tetragonal TiPd2Al3 (space group P4/mmm); r²SCAN; modulus of rigidity (G): 66 GPa; Young's modulus E: 174 GPa
cinnabar (HgS); r2SCAN+rVV10; K0: 25 GPa [observed: bulk modulus 19.4 GPa (powder, high-pressure X-ray diffraction to 20 GPa)]
CaTeO4 (space group Pbcn); HSE; calculated bandgap energy: 4.41 eV
hexagonal BaCuBi (space group P63/mmc); r2SCAN+rVV10; K0: 45 GPa
monoclinic FeSbS (space group P21/c); r²SCAN; total magnetic moment per atom: 0.00 μ_B/atom
orthorhombic KBa2O (0 0 1) (space group Cmme); r2SCAN+rVV10; surface energy per unit area: 0.22 J m⁻²
trigonal Sr5Ta4O15 (space group P-3c1); r²SCAN; formation enthalpy: -3.33 eV atom⁻¹
monoclinic LuMoO4 (space group C2/c), temperature: 300; HSE (remark: without scattering by spins); largest principal value of the lattice thermal conductivity tensor at 300 K (HSE06, phonon BTE): 5.78 W/m-K; orientation-averaged phonon thermal conductivity at 300 K excluding phonon-isotope scattering (BTE with the HSE06 hybrid functional): 5.27 W/m-K; lattice contribution to the a-axis thermal conductivity at 300 K (HSE06 + BTE): 5.55 W/m-K; κ_lat along the b axis at 300 K from the phonon Boltzmann equation in HSE06: 4.42 W/m-K; c-axis κl at T = 300 K obtained by solving the BTE at the HSE06 level: 5.71 W/m-K